{"compound": "Au2Y2Zn3", "space_group": "C2/m", "method": "PBEsol", "theoretical band-gap energy [eV]": 0.00}
{"compound": "HfSi2Zr(110) surface", "space_group": "P4/mmm", "system": "5.3 Å thin film", "method": "PBEsol", "work function [eV]": 4.57}
{"compound": "Ga4LaTi2(100) surface", "space_group": "I4/mmm", "system": "13.7 Å thin film", "method": "r2SCAN", "theoretical band-gap energy [eV]": 0.00}
{"compound": "α-Pt2Si", "method": "LDA", "density of states within about 0.4 eV of the Fermi energy [states/eV per atom]": 0.276}
{"compound": "AsHfMo", "space_group": "P31m", "system": "neutral O interstitial, 27-site supercell, all Δμ = 0 relative to the elemental phases", "method": "HSE06", "remark": "doubtful: it includes the strain energy of another functional's geometry", "E_f [eV]": -1.30}
{"compound": "CrTi2Zn(110) surface", "space_group": "P4/mmm", "system": "4.3 Å thin film", "method": "r2SCAN+rVV10", "density of states within about 0.2 eV of the Fermi energy [states/eV per atom]": 1.008}
{"compound": "NiO2Rb3", "space_group": "P4_2/mnm", "system": "Rh-on-Ni substitution, 1 out of 4", "method": "r2SCAN+rVV10", "total magnetic moment per cell [Bohr magnetons]": 5, "largest local spin magnetic moment μ_spin [Bohr magnetons]": 1.168}
{"compound": "Al2GaInN4", "space_group": "P-42c", "system": "neutral Al vacancy (site 1 of 2), supercell size: 32 atoms", "method": "DSH", "theoretical E_LUMO − E_HOMO [eV]": 1.116, "total magnetic moment per cell [Bohr magnetons]": 3, "largest local spin magnetic moment μ_spin [Bohr magnetons]": 0.609}
{"compound": "GeLaPRu2(100) surface", "space_group": "I4mm", "system": "6.2 Å thin film", "method": "LDA", "work function [eV]": 4.27}
{"compound": "Zr4TiZn", "space_group": "Cmmm", "system": "neutral Zr vacancy (site 1 of 2), 36-atom cell", "method": "r2SCAN", "density of states within about 0.4 eV of the Fermi energy [states/eV per atom]": 1.232}
{"compound": "NiO4Se", "space_group": "Cmcm", "system": "S-on-Se substitution, 1 out of 6", "method": "HSE06", "remark": "doubtful: it includes the strain energy of another functional's geometry", "substitution energy E_sub [eV]": -3.50}
{"compound": "GaOY3", "space_group": "Pm-3m", "system": "neutral Y vacancy, supercell size: 40 atoms", "method": "r2SCAN", "mean outward NN displacement Δr around the defect [Å]": -0.006, "maximum change in position of a host atom [Å]": 0.157}
{"compound": "MoNbS2Se2", "space_group": "C2/m", "system": "2D slab, 2 ML", "method": "rVV10", "density of states within about 0.2 eV of the Fermi energy [states/eV per atom]": 0.598}
{"compound": "Ge2Pd7Sc", "space_group": "I4/mmm", "method": "r2SCAN+SOC", "theoretical band-gap energy [eV]": 0.00}
{"compound": "MoP3TaW", "space_group": "P-6m2", "system": "Cr-on-Mo substitution, 1 out of 6", "method": "r2SCAN", "density of states within about 0.4 eV of the Fermi energy [states/eV per atom]": 0.427}
{"compound": "S3SeTaW", "space_group": "Cm", "system": "2D slab, 2 ML", "method": "rMS-RPBEl", "remark": "doubtful", "work function [eV]": 5.75}
{"compound": "BiLaO3", "space_group": "P2_1/c", "system": "neutral native O interstitial, supercell size: 40 atoms", "method": "PBEsol", "maximum change in position of a host atom [Å]": 1.277}
{"compound": "Li2MgIr", "space_group": "P-43m", "system": "Ca substituting for Mg (next to 4 Ir, 4 Li and 6 Mg), 1 in 8", "method": "r2SCAN-L", "remark": "doubtful: it includes the strain energy of another functional's geometry", "substitution energy E_sub [eV]": 0.49}
{"compound": "AuS3SrY", "space_group": "P2_1/m", "method": "SOGGA11", "formation energy per atom [eV/atom]": -1.49}
{"compound": "LiO(11-20) surface", "space_group": "P-6m2", "system": "6.2 Å thin film", "method": "HSE06", "theoretical lowest direct bandgap [eV]": 3.902, "experimental value": "bulk LiO (P63/mmc): optical gap 3.0 eV (powder, 295 K, UV/Vis diffuse reflectance)"}
{"compound": "Hf2TaNbCr2N6", "space_group": "C2", "method": "MS1", "density of states within about 0.4 eV of the Fermi energy [states/eV per atom]": 0.375, "near-EF spin polarization [%]": 10.30, "largest local spin magnetic moment μ_spin [Bohr magnetons]": 2.639}
{"compound": "Si2Ta", "space_group": "P3_112", "system": "Co-on-Ta substitution, 1 out of 9", "method": "r2SCAN", "density of states within about 0.4 eV of the Fermi energy [states/eV per atom]": 0.302}
{"compound": "PdSe6Ta2", "space_group": "C2/m", "system": "Cl-on-Se substitution (site 3 of 3), 1 out of 30", "method": "optB88-vdW", "density of states within about 0.4 eV of the Fermi energy [states/eV per atom]": 0.186}
{"compound": "HfN4Sc4", "space_group": "R-3m", "system": "neutral N vacancy (next to 3 Hf and 3 Sc), supercell size: 36 atoms", "method": "HSE06", "density of states within about 0.4 eV of the Fermi energy [states/eV per atom]": 0.287}
{"compound": "Ir4Co5", "space_group": "I4/mmm", "system": "(100) surface, 7.7 Å film", "method": "HISS", "density of states within about 0.2 eV of the Fermi energy [states/eV per atom]": 0.333, "near-EF spin polarization [%]": 14.01, "largest local spin magnetic moment μ_spin [Bohr magnetons]": 2.325}
{"compound": "Cl4GaOTa", "space_group": "C2", "system": "2D slab, 1-layer", "method": "HSE06", "EA [eV]": 4.73}
{"compound": "D019 InNi3", "method": "PBEsol", "density of states within about 0.4 eV of the Fermi energy [states/eV per atom]": 1.157, "near-EF spin polarization [%]": -20.51, "largest local spin magnetic moment μ_spin [Bohr magnetons]": 0.188}
{"compound": "Ni12Si7Zr2", "space_group": "P-3", "system": "Cu-on-Si substitution (6-fold site), 1 out of 14", "method": "r2SCAN", "a [Å]": 9.171, "unit cell dimension c [Å]": 3.533, "average distance from the dopant site to its 6 nearest neighbors [Å]": 2.372, "volume change per atom [%]": 0.269}
{"compound": "GeMg4Rh2Sn", "space_group": "P-6m2", "method": "HISS", "theoretical band-gap energy [eV]": 0.00}
{"compound": "As2BaMg2(100) surface", "space_group": "I4/mmm", "system": "8.6 Å thin film", "method": "PBEsol", "theoretical band-gap energy [eV]": 0.31}
{"compound": "IrO2", "space_group": "P42/mnm", "system": "Se substituting for Ir, 25% Se", "method": "optB86b-vdW", "density of states within about 0.4 eV of the Fermi energy [states/eV per atom]": 0.462}
{"compound": "CNP2V4", "space_group": "P-3m1", "system": "neutral N antisite on the P site, supercell size: 32 atoms", "method": "optB88-vdW", "density of states within about 0.4 eV of the Fermi energy [states/eV per atom]": 0.647}